{"formula": "zinc metasilicate", "sg": "C2/m", "case": "uniaxial strain ∥ [010]: +2%", "xc": "GGA-PBE", "strain-induced change in total energy [meV/atom]": 3.230, "uniaxial stress σ (positive in tension) [GPa]": 5.185}
{"formula": "BaPbZr2O6", "sg": "P4/mmm", "xc": "PBE+U", "remark": "doubtful", "directional harmonic mean hole mass ⟨1/mh*⟩⁻¹ [m₀]": 1.572}
{"formula": "ScNbO4", "sg": "P21", "xc": "r²SCAN", "remark": "doubtful: it includes the strain energy of another functional's geometry", "formation energy from the elements [eV atom⁻¹]": -3.38}
{"formula": "indium monophosphide", "case": "+2.4% biaxial strain parallel to (110)", "lab value": "unstrained InP (F-43m): volume = 25.03 Å³/atom (diffraction)", "xc": "DFT-LDA", "atomic volume [Å^3/atom]": 25.5}
{"formula": "ZnSnBr6", "case": "sheet, +1% biaxial strain in its plane", "xc": "HSE", "calculated VBM–CBM gap [eV]": 3.21}
{"formula": "RbKCd2F6", "sg": "Fm-3m", "xc": "GGA-PBE", "remark": "doubtful", "directional harmonic mean hole mass ⟨1/mh*⟩⁻¹ [m₀]": 0.960}
{"formula": "W3RuN4", "sg": "P3m1", "xc": "PET-OMat-S (machine-learned potential)", "atomic volume [Å^3/atom]": 11.8}
{"formula": "LaYAl2O6", "sg": "I-42m", "case": "ε_biax = -1.5% in the (001) plane, all other strains zero", "xc": "HSE06@PBE", "calculated minimum direct band gap [eV]": 5.365}
{"formula": "Zr3HfO8", "sg": "P4/mmm", "xc": "HSE06@PBE", "calculated minimum direct band gap [eV]": 5.417}
{"formula": "PbZrO2Se", "sg": "P4/mmm", "case": "3 GPa", "xc": "GGA-PBEsol", "calculated VBM–CBM gap [eV]": 0.86}
{"formula": "In3GaN4", "sg": "P2/m", "xc": "GFN1-xTB (tight binding)", "atomic volume [Å^3/atom]": 13.4}
{"formula": "calcium difluoride", "sg": "Fm-3m", "xc": "GGA-PBEsol", "directional harmonic mean hole mass ⟨1/mh*⟩⁻¹ [m₀]": 1.880}